Simulation summary

Formula & Symmetry & Case & measured & Method & Remark & Result \\
\hline
FeCo2Pt(010) slab & C2/m & 3.9 Å thick & - & LDA & - & total magnetic moment per atom 1.71 μB per atom \\
CdGa2O4 spinel & - & neutral vacancy on the Ga sublattice (V_Ga), pure-element reservoirs, 28-atom supercell & - & PBEsol & - & E_form 9.05 eV \\
Na2Au2PbGe & Cm & - & - & PET-OMat-S (machine-learned potential) & - & arithmetic mean of the Voigt and Reuss shear moduli 14.87 GPa; modulus of elasticity (Hill average) 39.70 GPa \\
SnZn3Hf4O12 & Im-3 & - & - & PBE & doubtful: it includes the strain energy of another functional's geometry & ΔH_f -2.58 eV per atom \\
TiTaSi4 & F222 & Mo substituting for Ti, 1 in 6 & - & r2SCAN & - & electronic DOS in a window of about ±0.4 eV centered on the Fermi energy 0.294 states/eV per atom \\
In2GaAl2P5 & Cm & neutral Al interstitial, 30-atom cell & - & r2SCAN & doubtful & net μ_spin per cell 0.248 μB; maximum site-projected spin moment 0.013 μB \\
GeC3O8 & C2 & B atom occupying a C lattice site (B_C) (site 2 of 2), 1 of 6 replaced & - & r2SCAN & doubtful: it includes the strain energy of another functional's geometry & energy of substitution -2.87 eV \\
WVS2Se2 & P3m1 & neutral interstitial O atom (O_i), pure-element reservoirs, 24-atom supercell & - & r²SCAN+rVV10 & doubtful: it includes the strain energy of another functional's geometry & E_form -0.13 eV \\
TaMoSe4 & P-6m2 & neutral Se on the Mo site (Se_Mo), pure-element reservoirs, 24-atom supercell & - & PBE+D3(BJ) & - & E_form 4.43 eV \\
Ru2Ni(11-20) slab & P-3m1 & 6.6 Å thick & - & PBE & doubtful: it includes the strain energy of another functional's geometry & E_surf 2.47 J m⁻² \\
ordered Hf0.5ZrTi0.5S3O & C2 & - & - & MACE-MPA-0+D3(BJ) (machine-learned potential) & - & ΔH_f -1.75 eV per atom \\
LiIn(110) slab & Pm-3m & 18.9 Å thick & - & optB86b-vdW & doubtful: it includes the strain energy of another functional's geometry & E_surf 0.54 J m⁻² \\
ordered Hf0.5Ti0.5O2(001) slab & P2/c & 7.6 Å thick & - & PBE & - & mean nearest-neighbour distance 1.914 Å; extent of the slab's atomic coordinates along the surface normal 6.787 Å; minimum interatomic distance 1.790 Å \\
ordered AsSbS1.5Te1.5(010) slab & C2/m & 8.0 Å thick & - & PBE & - & calculated direct gap E_g,dir 1.427 eV \\
Ag6AsPO8 & P23 & - & - & MACE-MPA-0 (machine-learned potential) & - & ΔH_f -0.98 eV per atom \\
Ba2Ni5Ge4 & C2/m & - & - & PET-OMAD-S (machine-learned potential) & - & cell volume per atom 18.6 Å³ per atom \\
Ge8SSe5Te2 & Pm & - & - & rev-vdW-DF2 & - & cell parameter a 8.815 Å; cell length b 3.952 Å; c lattice constant 12.00 Å; density ρ 5.386 g cm⁻³; mean nearest-neighbour distance 2.587 Å; conventional unit-cell parameter β 111.3 ° \\
SrCaF4 & R-3m & Ag substituting for Ca, under -1.5% of biaxial strain in the (0001) plane ({111} on the underlying cubic axes), 1 in 4 & - & PBEsol+D3(BJ) & - & net μ_spin per cell 1 μB; maximum site-projected spin moment 0.553 μB \\
CuGaS2 & Pmn21 & - & CuGaS2 (I-42d): volume 18.75 Å³/atom (diffraction) & r²SCAN+D3(BJ)-ATM & - & cell volume per atom 18.6 Å³ per atom \\
As2STe2 & Cm & - & - & LDA & doubtful: the gap is so narrow that the bands may be crossed or inverted & calculated direct gap E_g,dir 0.297 eV \\
NiCu(001) slab & C2/m & 12.6 Å thick & - & LDA & - & E_surf 2.39 J m⁻² \\
NaNbSeS(11-20) slab & P-6m2 & 8.5 Å thick & - & HSEsol & - & calculated electronic band gap 0.47 eV \\
CdZnTe2 & P3m1 & (11-20) surface, 8.8 Å film & - & r2SCAN & - & IP 5.64 eV \\
cassiterite (SnO2) & - & - & band gap 3.7 eV (n-type) & HSE06@PBE & - & calculated direct gap E_g,dir 2.696 eV \\